Computed values

MACE-MPA-0 (machine-learned potential) predicts that Al8Cu3Ir (space group C222, no. 21) ((001) in-plane biaxial strain of +2%) has an E_strain of 7.257 meV atom⁻¹ and a mean in-plane stress (negative in compression) of 3.641 GPa.
PET-MAD-S 1.6+D3(BJ) (machine-learned potential) gives In4TeSe2S (space group P3m1) a bulk modulus B_0 of 29 GPa.
DFT (PBE) predicts that Ti5TlSe8 (space group C2/m, no. 12) (under 1 GPa) has a volume per atom of 21.2 A^3/atom. As measured, Ti5TlSe8 (C2/m) at ambient pressure has a volume of 21.22 Å³/atom (diffraction).
rSCAN gives Pt2HfSe6 (space group P-3m1, no. 164) a N(E) within ~0.2 eV of E_F of 0.102 states/eV per atom.
DFT-LDA predicts that ordered Si0.5Ge0.3Sn0.2 (space group R3m, no. 160) (uniaxial [0001] strain of -1.2%) has a volume per atom of 22.5 A^3/atom.
MACE-MPA-0+D3(BJ) (machine-learned potential) predicts that ordered Hf0.6Zr0.4S2 (space group P-3m1, no. 164) has a modulus of rigidity (Hill average) of 24.68 GPa, an E_Hill of 62.83 GPa, an elastic stiffness coefficient c11 of 156.3 GPa, an elastic stiffness coefficient c12 of 33.29 GPa, an elastic stiffness coefficient c13 of 14.10 GPa and an elastic stiffness coefficient c33 of 48.85 GPa.
LAK gives Al3CuNiCo (space group Amm2, no. 38) a N(E) within ~0.2 eV of E_F of 0.385 states/eV per atom.
SevenNet-l3i5 (machine-learned potential) predicts that GaLaO3 (space group I4/mcm, no. 140) has an energy relative to the Pm-3m phase of -46.67 meV atom⁻¹.
r2SCAN meta-GGA gives TiZrMg2O6 (space group I4/m, no. 87) (remark: doubtful: it includes the strain energy of another functional's geometry) a ΔH_f of -3.02 eV per atom.
DFT (PBE) gives ZnTe (space group F-43m, no. 216) a modulus of rigidity (Hill average) of 22.53 GPa, an E_Hill of 57.85 GPa, an elastic stiffness coefficient c11 of 64.30 GPa, an elastic stiffness coefficient c12 of 34.68 GPa and an elastic stiffness coefficient c44 of 29.85 GPa. In the lab, it shows a shear modulus of 23.5 GPa, a Young's modulus of 61.1 GPa, a C11 of 71.3 GPa (cubic), a C12 of 40.7 GPa (cubic) and a C44 of 31.2 GPa (300 K).
DFT-LDA gives ordered WSe1.5Te0.5 (space group P-6m2, no. 187) (ordered P3m1 structure with 15% unlike-atom pairs) (remark: doubtful: it includes the strain energy of another functional's geometry) a ΔH_f of -0.46 eV per atom.
PBE+D4 gives Cs2LiSbI6 (space group Fm-3m) (+1.5% biaxial strain in the (001) plane) an electron effective mass of 0.33 m₀.
RPBE gives ordered Zr0.75Hf0.25O2 (space group Pmm2, no. 25) (+3% strain along the [001] axis, no transverse cell relaxation) a calculated E_g of 4.22 eV.
DFT (PBEsol) gives NaSbSe2 (space group R-3m, no. 166) a volume per atom of 25.3 A^3/atom.
DFT (PBE) gives AlNiFeRu (space group F-43m, no. 216) a calculated E_g of 0.00 eV.
DFT (PBEsol) gives 2H-SiC a reciprocal of the direction-averaged inverse hole effective mass of 0.721 m₀. Experimentally, SiC (6H, P63mc) has a hole mass of 1 m_e (single overall value).